C6H3F3 (C2/c), at 3 GPa by rVV10 => mean atomic volume 9.2 Å3/atom; vs experimental value: C6H3F3 (C2/c) at ambient pressure: volume 11.65 Å³/atom (233 K, diffraction)
AgRu (P4/mmm) by DFT-PBEsol => ΔEf 0.66 eV per atom
Sr2ZrTaO6 (Fm-3m) by HSE12s => DOS within ~0.2 eV of EF 0.182 states/eV per atom
carbon ditelluride (P42/mnm), at a pressure of 2 GPa by rVV10 => mean atomic volume 30.5 Å3/atom
Ti4WN5 (I4/mmm) by DFT (r2SCAN) => ΔEf -1.56 eV per atom
V9Cr4 (R-3m) by hybrid DFT (HSE06) (remark: doubtful: it includes the strain energy of another functional's geometry) => ΔEf 0.61 eV per atom
Sr4Si3O10 (I4/mmm) by hybrid DFT (HSE06) => mean atomic volume 10.7 Å3/atom
FePd2Zn (I4/mmm), up-down-up-down spin configuration by hybrid DFT (HSE06) => DOS within ~0.4 eV of EF 0.196 states/eV per atom, largest on-site spin moment 3.478 μB, energy referenced to the calculation started from parallel spins 67.40 meV per Fe atom